At the PBEsol level, Ag₂Al₂SSe₃ [C2] (remark: without LO-TO splitting) shows an ω_max(Γ) of 411 cm-1.
At the PBEsol level, SiO2 [C2] (-0.8% biaxial strain in the (010) plane) (remark: without LO-TO splitting) shows an ω_max(Γ) of 1194 cm-1. As measured, unstrained SiO2 (P42/mnm) has a highest zone-centre phonon of 966.2 cm⁻¹ (Raman).
At the r2SCAN level, wurtzite CdS [P63mc] (-1% uniaxial strain along [11-20]) (remark: without LO-TO splitting) shows an ω_max(Γ) of 298 cm-1. In experiments on CdS (F-43m), the highest zone-centre phonon is 246 cm⁻¹ (film, 4.1 nm, 100 K, in situ resonant Raman).
According to PET-OMat-S (machine-learned potential), WZnAl₂ [I-4m2] (-1% equibiaxial strain in (001)) (remark: without LO-TO splitting) has an ω_max(Γ) of 357 cm-1.
At the MACE-MPA-0 (machine-learned potential) level, ScCdNi4 [F-43m] (on the lattice of ScMnNi4) (remark: without LO-TO splitting) shows an ω_max(Γ) of 310 cm-1.
According to PBEsol, Nb2Si [I4/mcm] (remark: without LO-TO splitting) has an ω_max(Γ) of 421 cm-1.
According to r2SCAN, Ti₂PdSb₃ [P-4m2] (in the Hf₂PdSb₃ lattice) (remark: without LO-TO splitting) has an ω_max(Γ) of 187 cm-1.
According to PET-OMat-S (machine-learned potential), Au₂SnGeTe₄ [Fmm2] (remark: without LO-TO splitting) has an ω_max(Γ) of 198 cm-1.
At the PET-MAD-S 1.6 (machine-learned potential) level, RbYSeTe [R3m] (remark: without LO-TO splitting) shows an ω_max(Γ) of 197 cm-1.
According to PBEsol, In5N2As3 [Imm2] (remark: without LO-TO splitting) has an ω_max(Γ) of 525 cm-1.
At the vdW-DF2 level, GaIn4As3P2 [R3m] (remark: without LO-TO splitting) shows an ω_max(Γ) of 280 cm-1.
At the HSE06 level, NaPbIrH₆ [F-43m] (remark: without LO-TO splitting) shows an ω_max(Γ) of 2044 cm-1.
At the MACE-MPA-0 (machine-learned potential) level, Rh₂PtInB [P4/mmm] (remark: without LO-TO splitting) shows an ω_max(Γ) of 564 cm-1.
According to PET-MAD-S 1.6 (machine-learned potential), Ti₆MoSn [Pm-3] (remark: without LO-TO splitting) has an ω_max(Γ) of 294 cm-1.
At the r2SCAN level, Ba₄Po₃S [Pm-3m] (remark: without LO-TO splitting) shows an ω_max(Γ) of 109 cm-1.
At the PBEsol level, Rb₄IrO₄ [C2/m] (remark: without LO-TO splitting) shows an ω_max(Γ) of 695 cm-1.
According to PBEsol, CoCu₂Pd₂ [P3m1] (16 GPa) (remark: without LO-TO splitting) has an ω_max(Γ) of 308 cm-1.
According to PBEsol, ScGa₃Al₂ [P-3m1] (remark: without LO-TO splitting) has an ω_max(Γ) of 277 cm-1.
At the PBEsol level, InAl₄Sb₅ [I-4] (remark: without LO-TO splitting) shows an ω_max(Γ) of 308 cm-1.
At the PBEsol level, aluminium orthovanadate [F-43m] (remark: without LO-TO splitting) shows an ω_max(Γ) of 1038 cm-1.
According to PBEsol, HgGaAlS₃Se [P1] ((010) plane strained biaxially by -3%, remaining dimensions unchanged) (remark: without LO-TO splitting) has an ω_max(Γ) of 453 cm-1.
At the MACE-MPA-0 (machine-learned potential) level, FeGa2Se4 [P-42m] (remark: not the ground state; without LO-TO splitting) shows an ω_max(Γ) of 236 cm-1.
According to r2SCAN, CoPdAg₂In [P3m1] (+0.8% equibiaxial strain in (0001)) (remark: without LO-TO splitting) has an ω_max(Γ) of 207 cm-1.
According to r2SCAN+D3(BJ), bismuth selenide bromide [P2₁/m] (in the BiTeBr lattice) (remark: without LO-TO splitting) has an ω_max(Γ) of 175 cm-1. As measured, BiSeBr (Pnma) has a highest zone-centre phonon of 180 cm⁻¹ (film, Raman).
At the PBEsol level, Co₂NiSi₃P₆ [C2] (-2.4% equibiaxial strain in (010)) (remark: without LO-TO splitting) shows an ω_max(Γ) of 526 cm-1.
According to PET-OMat-S (machine-learned potential), Ga₄P₃As [Pmm2] (remark: without LO-TO splitting) has an ω_max(Γ) of 361 cm-1.
At the r2SCAN level, InAl2GaBAs5 [Cm] (remark: without LO-TO splitting) shows an ω_max(Γ) of 586 cm-1.
At the r2SCAN level, SrCaO₂ [I4₁/amd] (uniaxial strain ∥ [110]: -1.5%) (remark: without LO-TO splitting) shows an ω_max(Γ) of 357 cm-1.
According to r2SCAN+D3(BJ)-ATM, Sr₄AsBiO [I4mm] (remark: without LO-TO splitting) has an ω_max(Γ) of 318 cm-1.
According to HSE06, magnesium tin nitride [I4₁/amd] (remark: without LO-TO splitting) has an ω_max(Γ) of 616 cm-1.
According to BLYP, Sr₃GeO₅ [P-43m] (remark: without LO-TO splitting) has an ω_max(Γ) of 698 cm-1.
At the SevenNet-0 (machine-learned potential) level, ScNb₂Al₄ [I4/mmm] (remark: without LO-TO splitting) shows an ω_max(Γ) of 336 cm-1.